At the GGA-PBE level, rock-salt NbC shows a mean atomic volume of 11 Å3/atom. Experimentally, it has a volume of 11.16 Å³/atom (diffraction).